Simulation summary

Within HSE06, Zn3HgW2O8 (P1) (-2.4% uniaxial strain along [001]) is found to have a theoretical E_g of 1.89 eV. Within PET-OMat-S (machine-learned potential), LiAu2Si (Fm-3m, no. 225) is found to have a formation enthalpy of -0.30 eV atom⁻¹. hexagonal WSi2 (-1% uniaxial strain along [1-100]) was studied in HSE06, where its theoretical smallest direct gap equals 1.143 eV. Within HSE06, MgZnAl (Cmcm) (remark: doubtful: it includes the strain energy of another functional's geometry) is found to have a formation enthalpy of 0.01 eV atom⁻¹. Within PBEsol, Ti2V2Pt (I4/mmm, no. 139) is found to have an average volume per atom of 14.4 Å³ per atom. GaAlB2As4 (Amm2) was studied in SevenNet-l3i5 (machine-learned potential), where its formation enthalpy equals -0.07 eV atom⁻¹. Within r2SCAN, ordered ZnGePSb0.5As0.5 (P1, no. 1) (+2.4% biaxial strain in the (001) plane, other dimensions held) (remark: without LO-TO splitting) is found to have a highest Γ-point phonon frequency of 342 cm-1. Within GAM, body-centered tetragonal In (remark: doubtful) is found to have a theoretical E_g of 0.00 eV. Experiment gives it a band gap of 0 eV (a metal, no gap). Within MACE-MPA-0 (machine-learned potential), Na2Ga2O2SSe (Pm, no. 6) (+2% biaxial strain in the (001) plane, other dimensions held) is found to have a strain-induced change in total energy of 4.969 meV per atom and an average of the two in-plane principal stresses (tension taken as positive) of 1.937 GPa. Within LDA, In4AlN2As3 (R3m, no. 160) is found to have a near-Fermi-level density of states (DOS, window half-width ≈ 0.2 eV) of 0.143 states/eV per atom. Within HSE06, Mg2AgInSe4 (I-42m, no. 121) is found to have a theoretical E_g of 2.18 eV. WS3 (Imma, no. 74) was studied in LDA (remark: doubtful: it includes the strain energy of another functional's geometry), where its formation enthalpy equals -0.43 eV atom⁻¹.